Simulation summary

With PBE, we obtain for TiMoRu₃Co₃ [P-4m2, tetragonal] a density of states within about 0.2 eV of the Fermi level of 1.022 states/eV per atom.

With r²SCAN+rVV10, we obtain for AuGaSTe [R3m] (at 1.5 GPa) a density of states within about 0.2 eV of the Fermi level of 0.088 states/eV per atom.

With PBE, we obtain for Mg2SiO4 [Pbam] (at 7.5 GPa) a theoretical smallest direct gap of 4.807 eV. Measurements on Mg2SiO4 (forsterite, olivine, Pnma) at ambient pressure find a band gap of 8.8 eV (approximate).

With PBE+D3(BJ), we obtain for Rb₂NaSbI₆ [P4/mmm, tetragonal] (remark: doubtful: it includes the strain energy of another functional's geometry) a formation energy of -1.20 eV per atom.

Calculations on K2NiF4-type Ca2GeO4 [I4/mmm] (at 5 GPa) with PET-MAD-S 1.6 (machine-learned potential) yield a volume of 11.3 Å³ per atom. Experiment gives Ca2GeO4 (Pnma) at ambient pressure a volume of 14.46 Å³/atom (295 K, diffraction).

Calculations on a two-dimensional crystal of LiO₄Br with PBEsol yield an ionization potential of 8.30 eV.

With GW (G0W0 from PBE), we obtain for zinc-blende ZnS a theoretical smallest direct gap of 3.395 eV. In the lab, it shows a band gap of 3.66 eV (zincblende, 300 K, direct).

With SevenNet-l3i5 (machine-learned potential), we obtain for RuNiAl2 [P21] a shear modulus (Hill average) of 50.26 GPa and a Young's modulus (Hill average) of 136.6 GPa.

Calculations on LiBiTeO₆ [Imma, orthorhombic] with r2SCAN yield a formation energy of -1.09 eV per atom.

With SCAN, we obtain for PtPdGeSi [Pmc2₁, orthorhombic] (+1.6% uniaxial strain along [001]) a density of states within about 0.2 eV of the Fermi level of 0.236 states/eV per atom.

With PBE, we obtain for ZrS₂ [P4₂/nmc, tetragonal] a theoretical smallest direct gap of 0.907 eV.

Calculations on Ni4GeSi3 [R3] with LDA yield a density of states within about 0.2 eV of the Fermi level of 0.324 states/eV per atom.

Calculations on a sheet of HfZrSiGeTe8 (+2% uniaxial strain along a shortest lattice vector, other dimensions held) with HSE06@PBE yield a theoretical band gap of 1.35 eV.

Calculations on NaBS₂ [Pmc2₁, orthorhombic] with PBEsol (remark: doubtful: it includes the strain energy of another functional's geometry) yield a formation energy of -0.62 eV per atom.

Calculations on wurtzite GaN (on the lattice of AlN) with LDA yield an elastic constant C33 of 500.7 GPa, an elastic constant C44 of 93.39 GPa, a Poisson's ratio (Hill average) of 0.339, a longitudinal speed of sound in a polycrystal of 8.064 km/s, a transverse speed of sound in a polycrystal of 3.981 km/s and an elastic Debye temperature of 614.6 K. Experimentally, unstrained GaN (P63mc) has a C33 of 398 GPa (single crystal, 300 K), a C44 of 105 GPa (298 K), a Poisson's ratio of 0.255 (isotropic average of measured elastic constants), a longitudinal speed of sound of 7.799 km/s (single crystal, average of measured single-crystal elastic constants) and a transverse speed of sound of 4.444 km/s (single crystal, average of measured single-crystal elastic constants). Experimentally, unstrained GaN (wurtzite, P63mc) has a Debye temperature of 600 K.

With optB88-vdW, we obtain for NbMoS₂Se₂ [P3m1, trigonal] a density of states within about 0.2 eV of the Fermi level of 0.477 states/eV per atom.